{"compound": "BaNbAs2", "space_group": "P63/mmc, #194", "method": "vdW-DF2", "energy of formation [eV per atom]": -0.67}
{"compound": "Co4Pt5Cd", "space_group": "P4/mmm, #123", "method": "DFT-LDA", "density of states within about 0.2 eV of the Fermi level [states/eV per atom]": 1.047, "spin polarisation near the Fermi level [%]": -53.82, "shear modulus (Hill average) [GPa]": 106.0, "Young's modulus (Hill average) [GPa]": 278.8, "elastic constant C11 [GPa]": 456.4, "elastic constant C12 [GPa]": 121.8}
{"compound": "CaAuCd3", "space_group": "I4mm, #107", "method": "PET-OMat-S (machine-learned potential)", "lowest optical phonon at the zone centre (negative if imaginary) [cm⁻¹]": 52.18}
{"compound": "Ti5IrGa2", "space_group": "I4/mmm, #139", "method": "r2SCAN meta-GGA", "bulk modulus [GPa]": 151}
{"compound": "In3Ga5P5As3", "space_group": "Pmm2", "method": "MVS", "remark": "doubtful", "refractive index at 193 nm": 1.797}
{"compound": "Hf2B3", "space_group": "Cmcm", "method": "DFT (PBEsol)", "volume [Å³ per atom]": 10.9}
{"compound": "Mg3Cu4Sn", "space_group": "I4/mmm, #139", "system": "using the Mg3Cu4Al cell parameters", "method": "r2SCAN meta-GGA", "density of states within about 0.2 eV of the Fermi level [states/eV per atom]": 0.235}
{"compound": "LiYbGa", "space_group": "P-6m2, #187", "method": "MACE-MPA-0 (machine-learned potential)", "remark": "without LO-TO splitting", "top optical phonon [cm⁻¹]": 329}
{"compound": "C15 ZrCo2", "space_group": "Fd-3m, #227", "method": "r2SCAN meta-GGA", "calculated band gap [eV]": 0.00}
{"compound": "Cd3Zn5Te8", "space_group": "R3m, #160", "method": "DFT (PBEsol)", "volume [Å³ per atom]": 30.2}
{"compound": "B19 TiAu martensite", "system": "+1.5% uniaxial strain parallel to [010]", "method": "DFT (PBEsol)", "volume [Å³ per atom]": 16.3, "observed": "unstrained TiAu (Pm-3m): volume = 17.23 Å³/atom (diffraction)"}
{"compound": "Ni3Ga4O6F6", "space_group": "I-43m, #217", "method": "r2SCAN meta-GGA", "largest spin moment on one atom [μB]": 1.750}
{"compound": "HfRuI6", "space_group": "P-31m, #162", "method": "TASK", "remark": "doubtful", "hole mass (harmonic mean over directions) [m_e]": 6.852}
{"compound": "AuBe5-type UNi5", "system": "+1.5% (111) biaxial strain", "method": "DFT (PBEsol)", "lowest optical phonon at the zone centre (negative if imaginary) [cm⁻¹]": 86.20}
{"compound": "Mg2ZnS2Se", "space_group": "I4mm", "method": "DFT-LDA", "energy of formation [eV per atom]": -1.15}
{"compound": "YInF6", "space_group": "R-3, #148", "method": "DFT-LDA", "remark": "doubtful: it relaxed to a cell whose proportions differ from the given one's by over 8%", "bulk modulus [GPa]": 52}